Calculated properties

orthorhombic ReNi (space group Pmma) | DFT-r2SCAN | mass per unit volume: 16.27 g cm⁻³ | E_hull (compound itself excluded from the hull): 64 meV atom⁻¹ | cohesive energy: 6.11 eV atom⁻¹ | D(E_F): 0.73 per eV per atom
monoclinic MnCrO3(OH) (space group Pm) | r2SCAN+U | incompressibility: 194 GPa
orthorhombic BeAlMoO4 (space group Pnma) | r2SCAN+U | net magnetic moment μ: 0.00 μB per atom
monoclinic La2MnPtO6 (space group P2_1/c) | r2SCAN+U | net magnetic moment μ: 0.00 μB per atom
orthorhombic Ba2HfSe4 (space group Cmce) | DFT-HSE06 | computed band-gap energy: 1.35 eV
rhombohedral Rb2Cd(SeO3)2 (space group R-3m) | DFT-HSE06 | cell volume per atom: 17.5 Å³ per atom; vs experiment: volume = 17.07 Å³/atom (298 K, diffraction)
orthorhombic Cu3SiS4 (space group Pmn2_1) | DFT-PBE | ΔH_f: -0.43 eV atom⁻¹
hexagonal Pr2Zn6Ge3 (space group P-62m) | DFT-r2SCAN | cell volume per atom: 18.8 Å³ per atom; vs experiment: volume = 18.90 Å³/atom (diffraction)
orthorhombic V5O12 (space group Imm2) | DFT-r2SCAN | computed minimum vertical gap between the valence and conduction bands: 0.85 eV
tetragonal Mg2MnRuGe2 (space group P4/nmm) | DFT-r2SCAN | mass per unit volume: 5.53 g cm⁻³ | E_hull (compound itself excluded from the hull): 1 meV atom⁻¹ | cohesive energy: 3.78 eV atom⁻¹ | D(E_F): 0.27 per eV per atom
RhTeI (space group C2/m) | r2SCAN+rVV10 | net magnetic moment μ: 0.00 μB per atom
rhombohedral CsBi2F7 (space group R-3m) | DFT-HSE06 | computed band-gap energy: 5.91 eV
rhombohedral Y2CI2 (space group R-3m) | r2SCAN+D4 | ΔH_f: -1.20 eV atom⁻¹
YZrN2Cl (space group P3m1) | DFT-PBE | cell volume per atom: 17.8 Å³ per atom
monoclinic MnSbF8 (space group C2) | r2SCAN+U+rVV10 | cell volume per atom: 12.7 Å³ per atom
tetragonal CsTl2AlF6 (space group I4/mmm) | DFT-r2SCAN | cell volume per atom: 18.4 Å³ per atom
rhombohedral NiMn2TiO6 (space group R3) | r2SCAN+rVV10 | net magnetic moment μ: 0.40 μB per atom
hexagonal LaGdF6 (space group P-6m2) | DFT-r2SCAN (remark: the magnetic order is undecided) | net magnetic moment μ: 0.88 μB per atom
orthorhombic chloryl fluoride (ClO2F) (space group P2_12_12_1) | diffusion Monte Carlo on cohesion (with LDA's fixed nodes) | DMC cohesive energy: 1.95 eV atom⁻¹
rhombohedral SbAsTe3 (space group R3c) | an optimally tuned hybrid with spin-orbit coupling | computed band-gap energy: 1.19 eV
tetragonal RhPtAg2Cd4 (space group P4/mmm) | DFT-r2SCAN | cell volume per atom: 17.5 Å³ per atom
tetragonal zirconium silicon telluride (ZrSiTe) (space group P4/nmm) | DFT-r2SCAN | modulus of rigidity (G): 34 GPa | modulus of elasticity: 79 GPa
triclinic NbSiS2Br6 (space group P-1) | r2SCAN+D4 | mass per unit volume: 3.55 g cm⁻³ | E_hull (compound itself excluded from the hull): 7 meV atom⁻¹
orthorhombic ThRhAl2 (space group Cmcm) | DFT-r2SCAN | cell volume per atom: 19.7 Å³ per atom
hexagonal UCu2Sn (space group P6_3/mmc) | DFT-PBE | highest magnetic moment on any atom: 2.05 μB | saturation magnetization: 0.00 T | abs(P(E_F)): 0.0 % | lowest energy among non-FM spin configurations, referenced to FM: -70 meV per magnetic atom
tetragonal Han purple (BaCuSi2O6) (space group I4/m) | DFT-r2SCAN | net magnetic moment μ: 0.00 μB per atom
rock salt manganese(II) oxide | PBE+U | ΔH_f: -1.99 eV atom⁻¹; vs experiment: formation enthalpy = -1.9948 eV/atom (298 K, nonstoichiometric compound)
Li3Y2Ni2Sb3 (space group P3m1) | DFT-r2SCAN | ΔH_f: -0.80 eV atom⁻¹
KHoO2 (space group R-3m) | DFT-r2SCAN | ΔH_f: -3.05 eV atom⁻¹
hexagonal ErCuGe (space group P6_3mc) | DFT-PBE (remark: 4f moments left out) | net magnetic moment μ: 0.00 μB per atom
hexagonal ZrPH (space group P-6m2) | r2SCAN+rVV10 | cell volume per atom: 12.9 Å³ per atom
LiFeF4 (space group C2) | DFT-r2SCAN | cell volume per atom: 10.4 Å³ per atom